MgPt2In [I4/mmm], under biaxial strain of -1.5% in the (001) plane; optB88-vdW; volume 17 Å³ per atom
monoclinic ZrO2; rMS-RPBEl; volume 12 Å³ per atom [experiment: volume = 11.72 Å³/atom (diffraction)]
CaAuAs [P-6m2]; PET-MAD-S 1.6 (machine-learned potential); volume 23 Å³ per atom
CN [Pnnm], under biaxial strain of -3% in the (010) plane; mBEEF; volume 6 Å³ per atom
θ-Al2Cu; PET-OMat-S (machine-learned potential); volume 15 Å³ per atom [experiment: volume = 14.96 Å³/atom (diffraction)]
β-ZrSi [Cmcm]; DFT (LDA); volume 17 Å³ per atom [experiment: volume = 17.49 Å³/atom (diffraction)]
Hg3NI3 [Pm]; SOGGA; volume 30 Å³ per atom
Au [Fm-3m]; GAM; volume 19 Å³ per atom [experiment: volume = 16.88 Å³/atom (293 K, diffraction)]